- NaNO2 [Imm2]: HSE06+D3 average volume per atom 12.8 Å³ per atom [experiment: volume 13.83 Å³/atom (diffraction)]
- phenakite-type dilithium molybdate: SCAN cell parameter a 14.280 Å, c-axis lattice parameter 9.520 Å [experiment: a = 14.24 Å]
- hcp cobalt metal: optB88-vdW bulk modulus 221 GPa [experiment: bulk modulus 196 GPa (hcp, extrapolated to 0 K)]
- tetragonal potassium azide [I4/mcm]: PBE0 static dielectric constant 6.0 [experiment: static permittivity 6.9]
- iridarsenite (IrAs2) [P21/c]: DFT-PBE average volume per atom 18.0 Å³ per atom [experiment: volume 17.34 Å³/atom (diffraction)]
- chromium trifluoride [R$\bar{3}$c]: RPBE calculated direct band gap 1.73 eV
- Nb2CAs MAX phase [P63/mmc]: DFT-PBEsol bulk modulus 223 GPa [experiment: bulk modulus 224 GPa (295 K, synchrotron X-ray diffraction in a diamond anvil cell to 41 GPa)]
- Ba4Ge3S9Cl2 [P63]: B3LYP calculated direct band gap 4.02 eV [experiment: band gap 2.91 eV (hexagonal)]
- K$_{3}$NaSe$_{8}$Sn$_{3}$ [P4/nbm]: HSEsol calculated electronic band gap 2.44 eV [experiment: K3NaSe8Sn3 (tetragonal): band gap 2.2 eV]
- SrCrO4 [P21/c]: r²SCAN+D4 average volume per atom 14.2 Å³ per atom [experiment: volume 14.26 Å³/atom (diffraction)]
- orthorhombic silicon monophosphide [Cmc2$_{1}$]: DFT-r2SCAN cell parameter a 3.524 Å, lattice parameter b 20.533 Å, c-axis lattice parameter 14.488 Å [experiment: a = 3.526, b = 20.563, c = 13.666 Å (293 K, diffraction, on the paper's own axes)]
- CsSbSe$_{2}$ [P2$_{1}$/c]: DFT-r2SCAN cell parameter a 7.843 Å, lattice parameter b 10.280 Å, crystallographic angle β 102.20 deg
- cubic nickel(II) chromite: HSEsol bulk modulus 204 GPa [experiment: NiCr2O4 (I41/amd): bulk modulus 183 GPa (powder, 300 K, synchrotron XRD in helium-loaded diamond-anvil cell)]
- spinel tricobalt tetraoxide: MS2 Co spin magnetic moment m$_{s}$ 2.31 μB [experiment: ordered moment 3.4 μB (spinel, for Co, neutron diffraction)]
- HoPt2 [Fd-3m]: vdW-DF-cx formation energy from the elements -1.13 eV/atom
- 2D layered perovskite caesium antimony iodide: DFT-PBEsol average volume per atom 44.4 Å³ per atom [experiment: volume 46.04 Å³/atom (diffraction)]